Simulation summary

Crystal & Symmetry & System & Theory & Result & experiment \\
\hline
Nb2CP & P63/mmc & - & r²SCAN & cell length a 3.304 Å; lattice parameter c 11.54 Å; density ρ 6.964 g/cm^3; avg. NN distance r$_{NN}$ 2.315 Å; shortest interatomic distance 2.227 Å & a = 3.28, c = 11.5 Å (powder), density = 7.09 g/cm³ (theoretical density from lattice parameters) \\
SrSc$_{2}$TiO$_{6}$ & Pmn2$_{1}$ & $\mathrm{K_{Sr}}$ center, 1 in 4 & HSE06 & cell length a 7.861 Å; unit cell dimension b 5.660 Å; lattice parameter c 5.368 Å; ⟨d⟩ from the doped site to its 8 NNs 2.734 Å; ΔV/V (per-atom volumes) 0.629 % & - \\
MgZn$_{2}$O$_{3}$ & Cc & $\mathrm{F_{O}}$ center (site 1 of 3), 1 in 18 & r²SCAN & cell length a 5.600 Å; unit cell dimension b 9.717 Å; lattice parameter c 5.618 Å; ⟨d⟩ from the doped site to its 4 NNs 2.164 Å; ΔV/V (per-atom volumes) 1.782 % & - \\
CdZn$_{3}$STe$_{3}$ & Pmm2 & $\mathrm{Bi_{Te}}$ center (next to 2 Cd and 2 Zn), 1 in 12 & r²SCAN & cell length a 4.194 Å; unit cell dimension b 8.688 Å; lattice parameter c 6.051 Å; ⟨d⟩ from the doped site to its 4 NNs 2.780 Å; ΔV/V (per-atom volumes) 0.081 % & - \\
Pt$_{3}$Ni$_{3}$Ge$_{2}$Si$_{4}$ & Pmm2 & - & GGA-PBEsol & cell length a 3.290 Å; unit cell dimension b 3.333 Å; lattice parameter c 14.70 Å & - \\
Cu$_{2}$Ga$_{2}$SeTe$_{3}$ & C2 & $\mathrm{Zn_{Ga}}$ center, 1 in 8 & r²SCAN & cell length a 13.19 Å; unit cell dimension b 5.908 Å; lattice parameter c 5.902 Å; ⟨d⟩ from the doped site to its 4 NNs 2.588 Å; ΔV/V (per-atom volumes) -0.360 % & - \\
Ca2Pd3Al4Ge & P-4m2 & Si substituting for Al (site 3 of 3), 5% Si & r²SCAN & cell length a 4.221 Å; lattice parameter c 10.65 Å; ⟨d⟩ from the doped site to its 5 NNs 2.480 Å; ΔV/V (per-atom volumes) -0.351 % & - \\
AgCu2PS4 & Pmn21 & Pd substituting for Cu, 12.5% Pd & r²SCAN & cell length a 7.612 Å; unit cell dimension b 6.282 Å; lattice parameter c 6.236 Å; ΔV/V (per-atom volumes) 0.909 % & - \\